## alpha-ditantalum carbide, under -1.5% of biaxial strain in the (0001) plane
DFT (r2SCAN) results
density of states within about 0.4 eV of the Fermi level: 0.220 states/eV per atom

## Si₂GeN₄(010) slab (P2₁/m, No. 11), 7.5 Å film
HSE06@PBE results
calculated smallest direct gap: 2.157 eV

## NaCl-type barium monoselenide
DFT (PBE) results
calculated band gap: 2.02 eV
experiment: band gap = 3.58 eV

## GaAl₅As₄Sb₂ (P1, No. 1), substitutional zinc impurity at the aluminum site (site 3 of 5), 1 in 10
DFT (LDA) results
remark: doubtful: it includes the strain energy of another functional's geometry
substitution energy: 0.86 eV